Formula	Symmetry	System	experimental value	Theory	Remark	Result
antifluorite magnesium stannide	Fm-3m	-	highest zone-centre phonon = 221 cm⁻¹ (antifluorite, ceramic, 300 K, Raman spectroscopy)	PET-OMat-S (machine-learned potential)	without LO-TO splitting	highest zone-center phonon frequency 205 cm⁻¹
body-centered cubic niobium	-	-3% [110] uniaxial strain, lateral dimensions fixed	unstrained Nb (Im-3m): band gap = 0 eV (a metal, no gap)	r2SCAN meta-GGA	-	calculated band gap 0.00 eV